DFT results

compound & symmetry & case & expt. & method & V/N [Å³ per atom] \\
\hline
Ca2CuO3 & Immm, No. 71 & - & volume 12.56 Å³/atom (diffraction) & PET-OMat-S (machine-learned potential) & 12.8 \\
β-Zn2P2O7 & C2/m & - & Zn2P2O7 (C2/c): volume 11.02 Å³/atom (350 K, diffraction) & MACE-MPA-0 (machine-learned potential) & 11.2 \\
Ge9Si2C & P3m1 & - & - & MS-PBEl & 20.7 \\
RbIn2GaI4 & P2/m, No. 10 & - & - & DFT-LDA & 37.8 \\
KBiSn2O6 & R3 & - & - & PET-MAD-S 1.6 (machine-learned potential) & 13.5 \\
LiTaOsSn & F-43m, No. 216 & - & - & GGA-PBEsol & 15.6 \\
Nb3SbO8F4 & Pmm2, No. 25 & - & - & GGA-PBEsol & 14.9 \\
HfSi4C4Sn & Cm, No. 8 & biaxial ε_∥ = -1.5%, (001) plane & - & PET-MAD-S 1.6 (machine-learned potential) & 13.4 \\
RbICl6 & R-3m, No. 166 & - & - & PET-MAD-S 1.6 (machine-learned potential) & 31.2 \\
La2Zn5Sn3 & P-4m2, No. 115 & - & - & SOGGA & 21.7 \\
NbV5C3 & P31m, No. 157 & - & - & r²SCAN & 11.4 \\
CrTl & Fd-3m, No. 227 & - & - & HSE & 22.3 \\